DFT results

ScBN2 (space group P3m1)
functional: DFT (PBE)
computed lowest direct bandgap: 2.139 eV

ordered Ge0.125Si0.875 (space group R3m, #160), -0.75% isotropic strain within the (0001) plane
functional: DFT (PBEsol)
computed lowest direct bandgap: 1.365 eV

SiSSe (space group P3m1, #156)
functional: HSEsol
computed lowest direct bandgap: 2.215 eV

ordered In0.5Ga0.5N (space group P-4m2, #115)
functional: r²SCANh
computed lowest direct bandgap: 1.322 eV
lab value: In0.5Ga0.5N (alloy, wurtzite, P63mc): band gap 1.75 eV (film, 295 K, optical absorption)

ordered Mg0.5Hg0.5Se (space group R3m, #160), +2% isotropic strain within the (10-10) plane
functional: GW (G0W0 from PBE)
computed lowest direct bandgap: 0.793 eV

sinoite (Si2N2O), at 4 GPa
functional: DFT (PBEsol)
computed lowest direct bandgap: 5.238 eV

SnO (space group Pmn21)
functional: HSE06@PBE
computed lowest direct bandgap: 2.774 eV
lab value: SnO (P4/nmm): smallest direct gap 2.27 eV

LiBiZr2O6 (space group C2/m, #12)
functional: DFT (PBEsol)
computed lowest direct bandgap: 2.683 eV